Computed values

Within r2SCAN meta-GGA, Ir2GaAl (P4/mmm) is found to have a ρ of 14.63 g/cc, an average nearest-neighbor distance of 2.603 Å, an a-axis lattice constant of 3.012 Å, a lattice parameter c of 6.016 Å and an average Ir-site bond length (8 nearest neighbors) of 2.608 Å. Within r2SCAN meta-GGA, ordered Si0.4375Ge0.5625 (No. 156) (uniaxially strained by +1.6% along [0001]) is found to have a frequency of the lowest Γ-point optical mode (negative values denote imaginary frequencies) of 39.68 1/cm. Within DFT (PBEsol), Sn5Se6 (No. 12) is found to have an enthalpy of formation of -0.4 eV/atom. Experiment gives In2CdS2Se2 (phase not stated) a band gap of 1.95 eV (298 K). In2CdS2Se2 (No. 5) was studied in BLYP+D3(BJ), where its calculated electronic band gap equals 1.0 eV. Within DFT (PBEsol), BiAgBa (No. 187) is found to have a C13 of 14.89 GPa, a C33 of 57.86 GPa, a C44 of 17.09 GPa, a ν_VRH of 0.265, a polycrystalline longitudinal sound velocity of 3.009 km/s and a transverse acoustic velocity vT in polycrystalline form of 1.701 km/s. SnCdNaRbCl6 (No. 146) was studied in DFT (PBEsol), where its cell volume per atom equals 28 Å3/atom. Experiment gives H2 (solid, P63/mmc) at ambient pressure a refractive index of 1.13 (at 514 nm, 4.4 K, parahydrogen). Within HSE06+BSE, H (No. 139) (P = 1 GPa) is found to have a lowest direct exciton binding energy of 2.902 eV, an E_opt (first bright exciton) of 7.819 eV and a refractive index n at 589 nm with electron-hole interaction of 1.480. Na2GeBr2Cl2 (No. 65) (uniaxially strained by +3% along [010]) was studied in r2SCAN meta-GGA, where its E(ε) − E(0) equals 2.351 meV per atom and its tension-positive uniaxial stress equals 0.898 GPa. AlGaBaS4 (No. 125) was studied in DFT-LDA, where its me* equals 0.40 m_0. Within DFT (PBEsol), Sn2Co2Ge (No. 164) (keeping the Co2Al2Ge lattice) (remark: without LO-TO splitting) is found to have a highest optical phonon frequency at Γ of 345 1/cm. MgCd2Zn2O5 (Imm2) was studied in HSE06 hybrid DFT, where its calculated direct band gap equals 1.805 eV. Within HSE06 hybrid DFT, BiGa2Cs2AsO (No. 8) is found to have a ΔH_mix relative to Cs2Ga2As2O (C2/m) and Cs2Ga2Bi2O (C2/m) of 26.95 meV per atom. As measured, Li (P63/mmc) has a volume of 21.34 Å³/atom (78 K, diffraction). Within r2SCAN meta-GGA, hcp Li (No. 194) is found to have a cell volume per atom of 21 Å3/atom. Within rev-vdW-DF2, AsSeBr (No. 156) (remark: without LO-TO splitting) is found to have a highest optical phonon frequency at Γ of 255 1/cm. ordered Sn0.25Si0.25Ge0.5 (No. 25) was studied in HSE06 hybrid DFT, where its cell volume per atom equals 25 Å3/atom. Within DFT (PBEsol), In3Ga4P6As (R3m) (+3% biaxial strain in the (0001) plane, other dimensions held) is found to have a calculated electronic band gap of 0.4 eV.